First-principles data

chalcostibite CuSbS2 (Pnma); r²SCAN+rVV10; computed maximum gap around the Fermi energy: 1.001 eV; computed energy gap between occupied and unoccupied states: 1.001 eV [lab value: band gap = 1.5 eV]
Ga2AlN3 (0 1 0) (Imm2), 9.5 Å thick; HSE06@PBE; computed band-gap energy: 3.35 eV [lab value: Ga2AlN3 (alloy, P63mc): band gap = 4.09 eV (film, photoluminescence peak)]
MgV2O6 (C2/m), nitrogen-for-oxygen substitution (3-fold site), with 5.56% nitrogen; DFT-PBEsol; computed maximum gap around the Fermi energy: 1.280 eV; computed energy gap between occupied and unoccupied states: 1.051 eV
InGaMgO4 (R3m), neutral gallium monovacancy, supercell of 28 atoms; DFT-PBEsol; net spin magnetic moment per cell: 3.001 Bohr magnetons; maximum spin magnetic moment on a single atom: 0.517 Bohr magnetons